## trigonal ZnGeN2 (No. 156), ε_biax = +2.25% in the (0001) plane
DFT-PBEsol results
lowest zone-center optical phonon frequency (negative if imaginary): 120.5 cm^-1

## rock-salt LiBr
DFT-r2SCAN results
calculated VBM–CBM gap: 5.87 eV
observed: band gap = 7.6 eV (NaCl structure)

## tetragonal Ga6InAlN8 (No. 111)
DFT (LDA) results
remark: doubtful: it includes the strain energy of another functional's geometry
formation energy per atom: -0.83 eV/atom

## rhombohedral ScGaO3 (No. 161)
DFT-PBE results
calculated VBM–CBM gap: 3.89 eV

## trigonal ordered Ga0.5Al0.5As (No. 156)
GW (G₀W₀@PBE) results
calculated minimum direct band gap: 1.550 eV

## trigonal InGaAlSb3 (No. 156), ε_biax = -2.4% in the (0001) plane
DFT-PBEsol results
remark: doubtful: the gap is so narrow that the bands may be crossed or inverted
calculated minimum direct band gap: 0.025 eV

## orthorhombic ordered Sn0.5Si0.5O2 (No. 65), ε_biax = -0.5% in the (001) plane
PW91 results
atomic volume: 10.1 A^3/atom

## ordered W0.5Mo0.5Se2, two-dimensional crystal, +3% in-plane biaxial strain
HSE06@PBE results
EA: 3.89 eV

## B3 AlSb
PET-MAD-S 1.6 (machine-learned potential) results
atomic volume: 29.6 A^3/atom
observed: volume = 28.86 Å³/atom (diffraction)

## tetragonal Nb2Se5 (No. 139)
GFN1-xTB (tight binding) results
remark: doubtful: it relaxed to a cell whose proportions differ from the given one's by over 8%
atomic volume: 37.3 A^3/atom

## Sc2ZrO5 (Cmc21)
DFT-PBEsol results
atomic volume: 13.3 A^3/atom

## monoclinic Lu2GaAlO6 (No. 8)
DFT-PBEsol results
formation energy per atom: -3.15 eV/atom

## orthorhombic Fe3CoB4 (No. 44)
DFT-PBE results
maximum first-shell B–neighbour separation r_max: 1.801 Å

## MgCoO2 (P3m1)
DFT-PBEsol results
remark: not the ground state; without LO-TO splitting
highest optical phonon frequency at Γ: 561 cm^-1

## monoclinic ordered Si0.5Sn0.5 (No. 8), ε_biax = +1% in the (001) plane
DFT-PBE results
strain energy: 1.849 meV atom⁻¹
average in-plane stress (tensile positive): 1.045 GPa

## Lu2HfSiO7 (Cm)
SevenNet-0 (machine-learned potential) results
Hill-averaged shear modulus G_H: 45.92 GPa
modulus of elasticity (Hill average): 122.2 GPa
ν_H: 0.330
polycrystalline longitudinal sound velocity: 5.044 km s⁻¹
polycrystalline transverse sound velocity: 2.541 km s⁻¹
θ_D^el: 350.4 K

## tetra-auricupride (AuCu)
MACE-MPA-0 (machine-learned potential) results
elastic modulus C44: 65.02 GPa
ν_H: 0.383
polycrystalline longitudinal sound velocity: 3.507 km s⁻¹
polycrystalline transverse sound velocity: 1.528 km s⁻¹
θ_D^el: 207.8 K

## trigonal BiSbTe2 (No. 156)
MACE-MPA-0+D3(BJ) (machine-learned potential) results
formation energy per atom: -0.16 eV/atom

## hexagonal Ti4CoAlN2 (No. 187), +3% [0001] uniaxial strain, lateral dimensions fixed
DFT-r2SCAN results
avg. NN distance r_NN: 2.254 Å
shortest Ti–X distance (X in the first shell): 2.086 Å
maximum first-shell Ti–neighbour separation r_max: 2.104 Å

## trigonal WSiC2 (No. 156)
DFT-PBE results
atomic volume: 11.7 A^3/atom

## orthorhombic W4Ag3 (No. 42)
DFT-r2SCAN results
density of states within about 0.2 eV of the Fermi energy: 0.554 states/eV per atom

## hexagonal LiAuSe (No. 194), lattice fixed to that of LiAuTe
BLYP results
remark: doubtful: it relaxed to a cell whose proportions differ from the given one's by over 8%; without LO-TO splitting
highest optical phonon frequency at Γ: 67 cm^-1

## rock-salt HfN
revTPSS results
density of states within about 0.2 eV of the Fermi energy: 0.303 states/eV per atom
average band velocity magnitude at E_F: 10.91 10⁵ m/s
Hill-averaged shear modulus G_H: 163.8 GPa
modulus of elasticity (Hill average): 412.4 GPa
elastic modulus C11: 642.3 GPa
elastic modulus C12: 105.7 GPa
observed: shear modulus = 202 GPa (cubic), Young's modulus = 530 GPa (fcc), C11 = 679 GPa (rock salt), C12 = 119 GPa (295 K, neutron scattering)

## orthorhombic FeAgSnSb (No. 31)
DFT (LDA) results
net magnetic moment μ: 0.51 μB/atom